Computed values

With HSE06, with r2SCAN's spin-orbit correction, we obtain for calcium gallium oxide (Ca2Ga2O5) [Pnma] (wavelength: 248, thickness: 2000, diameter: 80, bias: 5, gap: HSE06, bands: semilocal) a theoretical band gap in the photodiode of 4.05 eV.
Calculations on Rb2Na2Sn2Sb2BrCl [R3m] with r2SCAN yield a bulk modulus of 22 GPa.
With r2SCAN, we obtain for CoIr2Sn3 intermetallic [Amm2] a density of 11.65 g/cm³, an energy above competing phases of 89 meV/atom, a cohesive energy of 4.94 eV/atom and a states at Fermi level of 0.26 per eV per atom.
Calculations on Ta7Fe17Al8 intermetallic [Fm-3m] (double counting: fixed, bands: r2scan, kelvin: 600) with r2SCAN+DMFT at 600 K with a fixed double counting yield a resistivity's change with a tenth of the assumed scattering rate of 15 %, a paramagnet's power factor at 600 K by DMFT of 5.5 μW/(cm K²) and a paramagnet's electronic thermal conductivity at 600 K by DMFT of 0.7 W/(m K).
Calculations on calcium yttrium carbide (Ca3Y2C10) [C2/m] with r2SCAN yield a shear modulus of 38 GPa and a Young's modulus of 98 GPa.
With r2SCAN, we obtain for K2HgZn2SiTe6 [C2/c] a density of 4.83 g/cm³, an energy above competing phases of 17 meV/atom and a cohesive energy of 2.56 eV/atom.
With G0W0 from r2SCAN, we obtain for A15 Ti3Sb (start: r²SCAN) a lifetime of electrons at 2 eV by G0W0 of 3.7 fs, an inelastic mean free path of electrons at 2 eV by G0W0 of 0.9 nm, a lifetime of holes at 2 eV by G0W0 of 1.8 fs, an inelastic mean free path of holes at 2 eV by G0W0 of 0.4 nm and an inelastic mean free path of electrons at 5 eV by G0W0 of 0.4 nm.
Calculations on Cs2W6Br3Cl11 [R3] (temperature: 300) with Boltzmann equation in PET-OMat, on a structure that the potential relaxed and DFT didn't yield a share of the lattice thermal conductivity that is tunnelling between modes at 300 K by the Boltzmann equation in a learned potential of 79.28 %, a share of the heat-carrying phonons' scattering that is by four-phonon collisions at 300 K by the Boltzmann equation in a learned potential of 12.7 %, a free path beyond which half of the heat is carried at 300 K by the Boltzmann equation in a learned potential of 4.4 nm, a lattice thermal conductivity along a at 300 K by the Boltzmann equation in a learned potential of 0.17 W/(m K), a lattice thermal conductivity along b at 300 K by the Boltzmann equation in a learned potential of 0.17 W/(m K) and a lattice thermal conductivity along c at 300 K by the Boltzmann equation in a learned potential of 0.16 W/(m K).
With HSEsol, we obtain for K4Zn7Sn6Sb10 [R3c] a magnetic moment of 0.00 μB/atom.
With r2SCAN, we obtain for titanium tantalum antimonide (Ti2TaSb) [P4_2/mmc] a formation energy of -0.31 eV/atom.
Calculations on aluminum oxide (Al32O47) [C2] with r2SCAN yield a bulk modulus of 250 GPa.
With r2SCAN+rVV10, we obtain for Cd3In intermetallic [R-3m] a spin polarisation of the current, negative for the minority spin of 0.00 %, a root-mean-square Fermi velocity of 14.03 10⁵ m/s, a lowest plasma frequency of any direction of 7.32 eV, a resistivity times mean free path of 10.0 10⁻¹⁶ Ω m², a resistivity times mean free path, along the best axis of 9.0 10⁻¹⁶ Ω m² and a resistivity times mean free path, along the worst axis of 12.8 10⁻¹⁶ Ω m².
Calculations on sodium copper oxide (NaCu3O2) [Ibam] (temperature: 600, bands: hse06, doping: 21) with Boltzmann transport at a constant relaxation time (r2SCAN's bands fitted to HSE06's, with spin-orbit coupling) yield a Seebeck coefficient with 10²¹ holes per cm³ at 600 K from the bands alone of 189 μV/K, a conductivity mass with 10²¹ holes per cm³ at 600 K of 2.76 mₑ, a complexity factor with 10²¹ holes per cm³ at 600 K of 2.0, a peak power factor with holes at 600 K for 10 fs of 36.4 μW/(cm K²), a peak power factor with holes at 600 K for 10 fs along the best axis of 80.7 μW/(cm K²) and a ratio of the best axis's peak power factor with holes at 600 K to the worst axis's at that doping of 10.6.
With Boltzmann equation in r2SCAN, we obtain for BaMg(TeO3)2 [Pnma] (temperature: 300) a mean lattice thermal conductivity in r2SCAN at 300 K of 1.34 W/(m K), a lattice thermal conductivity in its worst direction at 300 K by the Boltzmann equation in r2SCAN of 0.88 W/(m K), a ratio of the best direction's lattice thermal conductivity to the worst's at 300 K by the Boltzmann equation in r2SCAN of 2.45, a mean width of the phonons, as a share of their frequency, at 300 K by the Boltzmann equation in r2SCAN of 4.20 % and a share of the lattice thermal conductivity that is tunnelling between modes at 300 K by the Boltzmann equation in r2SCAN of 26.00 %.
Calculations on ZnAl4P4S [P3m1] with r2SCAN yield a bulk modulus of 87 GPa.
With HSE06, we obtain for thallium gallium aluminum iodide (TlGa4Al3I16) [P1] a theoretical least direct gap of 3.36 eV.
With r2SCAN, we obtain for cesium silver fluoride (Cs2AgF4) [Cmce] a volume of 21.3 Å³/atom. As measured, Cs2AgF4 (I4/mmm) has a volume of 21.27 Å³/atom (diffraction).
With r2SCAN, we obtain for the (32-51) facet of Sr3LaTiNb3O12 [R-3m] a surface energy of 1.45 J/m2.
Calculations on Sc3Hf4Ir4Pt3Sb7 [R3m] with r2SCAN yield a formation energy of -1.15 eV/atom.
With r2SCAN, we obtain for NdB3O6 [Pbcn] (remark: 4f moments left out) a magnetic moment of 0.00 μB/atom.
With r2SCAN+rVV10, we obtain for WTe3O9 [P1] a magnetic moment of 0.00 μB/atom.
Calculations on calcium bismuth telluride (CaBi2Te4) [R-3m] with HSE06, on the structure from r2SCAN+rVV10 yield an electronic permittivity in HSE06 of 13.54.
With DD-r2SCANH, we obtain for MgS [P63/mmc] an excess of the least direct gap over the band gap by DD-r2SCANH of 0.00 eV.
Calculations on rubidium mercury aluminum telluride (RbHg2AlTe4) [P3_121] (temperature: 300) with r2SCAN yield a lattice thermal conductivity along c at 300 K by the Boltzmann equation in r2SCAN of 0.20 W/(m K).
With r2SCAN, intrinsic part, bands filled at 300 K, we obtain for Pt5SbSe3 [Pc] a spin Hall conductivity in r2SCAN of 254 ħ/e S/cm and a spin Hall conductivity in r2SCAN with the spin along its own flow of 345 ħ/e S/cm.
Calculations on trirutile Ta2VO6 with r2SCAN+U yield a density of 8.09 g/cm³ and an energy above competing phases of -48 meV/atom.
With r2SCAN, we obtain for Y2TeS2 [P-3m1] a magnetic moment of 0.00 μB/atom.
With HSE06 with spin-orbit coupling where it matters, averaged at 300 K, over all directions, we obtain for mercury vanadium oxide (HgVO3) [P-1] (carriers: holes) a mean hole mass in HSE06 of 0.96 mₑ.
Calculations on CoCrWO6 [P312] with r2SCAN (remark: the magnetic order is undecided) yield a largest atomic moment of 2.31 μB, a magnetisation of 0.41 T and a lead of parallel spins over the best other order of 1 meV per magnetic atom.
With r2SCAN, we obtain for lanthanum neodymium aluminum oxide (La5NdAl6O18) [P321] a shear modulus of 115 GPa and a Young's modulus of 291 GPa.
With r2SCAN+rVV10 with the gap of HSE06, with independent particles, we obtain for Bi2O2(TeO3) [Aem2] a film's extinction coefficient k at 248 nm of 0.63 and a film's refractive index n at 248 nm of 2.99.
Calculations on lanthanum ruthenium iridium boride (La3Ru4Ir4B6) [Fmmm] with r2SCAN yield a formation energy of -0.68 eV/atom.